Crystal; Symmetry; Case; Method; Remark; Result; experimental value
L10 NiCu; -; +1% uniaxial strain along [110]; optB88-vdW; doubtful; electronic DOS in a window of about ±0.2 eV centered on the Fermi energy 1.190 states/eV per atom; -
Zr2HfTaGe4; Pmmm; -1% biaxial strain in the (010) plane; optB88-vdW; -; electronic DOS in a window of about ±0.2 eV centered on the Fermi energy 0.435 states/eV per atom; -
Hf2ZrTaO8; Amm2; -4.5% uniaxial strain along [010], other dimensions held; DFT-PBEsol; -; longitudinal stress in uniaxial tension (+) or compression (−) -17.82 GPa; -
B2 ErZn; -; -1% uniaxial strain along [110]; DFT-PBEsol; -; "electronic DOS in a window of about ±0.2 eV centered on the Fermi energy 2.336 states/eV per atom; mean magnitude of the group velocity on the Fermi surface 1.236 10⁵ m/s; spin polarization around the Fermi energy -74.93 %; largest single-site spin moment (m_max) 2.437 μ_B; ΔE vs. the undeformed cell 0.647 meV per atom; longitudinal stress in uniaxial tension (+) or compression (−) -0.895 GPa"; -
InAlNSb; Pm; -; PBE+D3(BJ); -; electronic DOS in a window of about ±0.2 eV centered on the Fermi energy 0.288 states/eV per atom; -
Ge3C; P3m1; -; PET-OMAD-S (machine-learned potential); -; single-crystal elastic constant C44 2.17 GPa; -
PbSiCSn; P3m1; -; SevenNet-l3i5 (machine-learned potential); without LO-TO splitting; highest optical phonon frequency at Γ 874 1/cm; -
ZrNbPt2; Amm2; -; DFT-PBEsol; -; "electronic DOS in a window of about ±0.2 eV centered on the Fermi energy 0.572 states/eV per atom; mean magnitude of the group velocity on the Fermi surface 3.875 10⁵ m/s"; -
zinc-blende AlN; -; on the lattice of GaN; MACE-MPA-0 (machine-learned potential); -; "G_VRH 112.7 GPa; VRH Young's modulus 272.3 GPa; single-crystal elastic constant C11 249.0 GPa; single-crystal elastic constant C12 109.0 GPa; single-crystal elastic constant C44 155.1 GPa"; "unstrained AlN (P63mc): shear modulus 137 GPa (ceramic, 298 K, hot-pressed); unstrained AlN (phase not stated): Young's modulus 300 GPa (ceramic, solid-phase sintered)"
Cd3SeTe2; P3m1; +2% uniaxial strain along [0001]; DFT-PBEsol; -; mean atomic volume 33 Å³/atom; -
AgCuIn; P3m1; -; DFT (r2SCAN); -; electronic DOS in a window of about ±0.2 eV centered on the Fermi energy 0.262 states/eV per atom; -
quartz (SiO2); P3121; -2% biaxial strain in the (0001) plane; PET-OMat-S+D3(BJ) (machine-learned potential); without LO-TO splitting; highest optical phonon frequency at Γ 1127 1/cm; unstrained SiO2 (P3221): highest zone-centre phonon 1157 cm⁻¹ (1.5 K, infrared reflectivity fit)
InGa3Al2As6; P3m1; -; DFT-PBEsol; -; calculated band gap 0.2 eV; -
Ba2ZrHfO6; Fm-3m; -; LAK; -; calculated direct gap Eg,dir 4.090 eV; -
CaB2VO6; P-1; -; PBE+U; -; total magnetic moment per atom 0.1 μ_B/atom; -
InBr; -; two-dimensional (2D) nanosheet; DFT-PBEsol; -; EA 2.8 eV; -
Cr2IBr5; -; sheet, -1% biaxial strain in its plane; DFT-PBE; doubtful; VBM depth below vacuum 5.9 eV; -
TaNbN; Cm; +0.8% biaxial strain in the (001) plane; DFT-PBEsol; -; "distance from Ta to its farthest first-shell neighbor 2.153 angstrom; relative change in the (001) interplanar spacing -0.734 %"; -
CuAu-I ordered In0.5Ga0.5As; P-4m2; -; DFT (r2SCAN); -; bulk modulus K 64 GPa; -
HfGeSi4O12; C2; -; DFT-PBEsol; -; shortest O–neighbor distance in the first coordination shell 1.625 angstrom; -
ScIn2GaO6; R-3; R-3 order with 100% unlike pairs; DFT-PBE; -; relative energy E_rel (reference: R3 ordering) 2.834 meV per atom; -
parascandolaite (KMgF3); -; -; DFT-PBE; doubtful; hole eff. mass (directional harmonic avg.) 2.622 m_0; -
wurtzite CdS; P63mc; -; MACE-MPA-0 (machine-learned potential); -; "G_VRH 14.73 GPa; VRH Young's modulus 40.32 GPa; single-crystal elastic constant C11 70.66 GPa; single-crystal elastic constant C12 44.94 GPa; single-crystal elastic constant C13 35.31 GPa; single-crystal elastic constant C33 87.71 GPa"; shear modulus 15 GPa, Young's modulus 45 GPa, C11 90.7 GPa, C12 58.1 GPa (hexagonal, single crystal, constant electric field), C13 48 GPa (wurtzite, single crystal, isothermal, static bending and torsion), C33 93.8 GPa (hexagonal, single crystal, constant electric field)
AlInGa4As6; Cm; +3.6% biaxial strain in the (001) plane; DFT-PBEsol; -; "distance from Al to its farthest first-shell neighbor 2.545 angstrom; relative change in the (001) interplanar spacing -1.694 %"; -